Within DFT (PBEsol), a neutral Zn interstitial in MgZn2O3 (P3m1) (36-atom cell) is found to have a largest host-atom relaxation distance of 1.301 Å. InCu₃O₂ (R3̄m) was studied in DFT (r2SCAN), where its D(E) averaged from about 0.2 eV below to about 0.2 eV above EF equals 0.055 states/eV per atom. Ag substituting for Ti (next to 4 Ge, 2 Si and 6 Ti) in TiVSiGe (Pmm2) (1 in 8) was studied in DFT (r2SCAN), where its D(E) averaged from about 0.4 eV below to about 0.4 eV above EF equals 0.671 states/eV per atom. Se substituting for O in NbO (Pm-3m) (1 in 12) was studied in DFT (r2SCAN), where its D(E) averaged from about 0.4 eV below to about 0.4 eV above EF equals 0.376 states/eV per atom. C substituting for N (next to 4 Sc and 2 Y) in Y2Sc3N5 (Immm) (1 in 15) was studied in DFT (PBEsol), where its energy of substitution equals 4.2 eV. Within DFT (PBEsol), Fe3Au5 (P2/m) (remark: doubtful: it includes the strain energy of another functional's geometry) is found to have a ΔHf of 0.2 eV/atom. Within DFT (PBE), AgAs₂(001) (Pnnm) (11.3 Å thick layer) is found to have a γ_surf of 0.6 J m⁻². TiMo₂RuN₂(100) (Imm2) (6.3 Å thick layer) was studied in DFT (PBE) (remark: doubtful: it includes the strain energy of another functional's geometry), where its γ_surf equals 1.7 J m⁻². CdZnSe₂(112̄0) (R3m) (16.8 Å thick layer) was studied in HSE06@PBE, where its computed E_gap equals 1.9 eV. Measurements on bulk CdZnSe2 (alloy, F-43m) find a band gap of 2.1 eV (experimental value quoted from Adachi's 2009 compilation). Within RPBE, a Ge_Si center (site 2 of 2) in Pd₂Si (P31m) (1 out of 9) is found to have a D(E) averaged from about 0.4 eV below to about 0.4 eV above EF of 0.211 states/eV per atom. Within PBE0@PBE, a two-dimensional (2D) nanosheet of Ge₂CO₂ (I4̄m2) (5 monolayers) is found to have a computed E_gap of 3.6 eV. A sheet of Sn2H (with F for the outermost H) was studied in HSEsol (remark: doubtful: the step to a band edge, which was taken from another method's bands, may not hold here), where its computed E_gap equals 0.0 eV. SnGeTe₂(010) (Cm) (10.7 Å thick layer) was studied in revPBE, where its ionisation energy equals 4.6 eV. Within MACE-MPA-0 (machine-learned potential), a neutral v_V center in VGe₃ (Pm3̄n) (supercell of 32 atoms, under germanium-rich conditions) is found to have a formation energy of 1.5 eV. A neutral Ru vacancy in Ba3CaRu2O9 (P63/mmc) (30-atom cell, from the pure elements) was studied in AM05 (remark: doubtful: it includes the strain energy of another functional's geometry), where its formation energy equals 7.5 eV. ZrSSe (P3m1) was studied in DFT-LDA, where its average volume per atom equals 22 Å³ per atom.